At the optB86b-vdW level, α-magnesium bismuthide shows a shear modulus (isotropic average) of 16.1 GPa, an isotropic modulus of elasticity E of 42.4 GPa, an aggregate Poisson's ratio of 0.316, an elastic stiffness constant C11 of 63.5 GPa, an elastic stiffness constant C12 of 33.5 GPa and an elastic stiffness constant C13 of 20.4 GPa. Measurements on Mg3Bi2 (P-3m1) find a shear modulus of 13.4 GPa (resonant ultrasound spectroscopy) and a Young's modulus of 36 GPa (by resonant ultrasound spectroscopy).
According to GGA-PBE, orthorhombic calcium tantalum oxynitride (space group Pmc2₁) has a formation energy of -2.40 eV atom⁻¹.
According to BLYP, monoclinic Sr₂CaWO₆ has a volume per atom of 14.6 Å³/atom. Experiment gives it a volume of 13.84 Å³/atom (293 K, diffraction).
At the HSE level, zircon-type holmium orthovanadate shows a formation energy of -3.16 eV atom⁻¹.